DFT results

## Heusler MnNi2Si
PET-OMat-S (machine-learned potential) results
volume: 11.5 Å³ per atom

## Ba2ZrSnO6 (P4/mmm)
HSE06@PBE results
calculated band-gap energy: 5.39 eV
experiment: BaZr0.5Sn0.5O3 (alloy, Pm-3m): band gap = 4.2 eV (UV-vis diffuse reflectance at room temperature)

## Suzuki phase Na6MnCl8
PBE results
cell parameter a: 11.32 Å
experiment: a = 11.227 Å (diffraction)

## Fe2GaO4 (Fd-3m)
rSCAN results
magnetic moment: 1.29 μB per atom
experiment: saturation moment per atom = 0.679 μB (spinel, quenched)

## PbSi5Ge4C2 (Cm)
LDA results
volume: 17.8 Å³ per atom

## C54 titanium disilicide, (001) surface, 10.6 Å film
PBEsol results
specific surface energy: 2.12 J/m²

## GaAlAs2 (Pmn21)
PBEsol results
E_form: -0.37 eV per atom

## YCo2Ge2 (I4/mmm), Pd_Co center, 1 in 10
LAK results
remark: doubtful: it includes the strain energy of another functional's geometry
substitution energy E_sub: -0.36 eV

## germanium-IV
GFN1-xTB (tight binding) results
volume: 22.6 Å³ per atom
experiment: Ge (Fd-3m): volume = 22.64 Å³/atom (298 K, diffraction)

## ordered In0.25Ga0.75Se (P3m1), Bi_Se center (site 3 of 4), 1 in 16
HSE06 results
remark: doubtful
net μ_spin per cell: 0.500 Bohr magnetons
largest local spin magnetic moment μ_spin: 0.157 Bohr magnetons

## ordered Ge0.1Si0.9 (Cm), In_Si center (site 3 of 9), 1 in 27
LDA results
remark: doubtful: it includes the strain energy of another functional's geometry
substitution energy E_sub: 0.98 eV

## FeCoPd (I4mm), neutral Fe_Pd center, 27-atom cell, from the pure elements
PBE results
E_form: 0.23 eV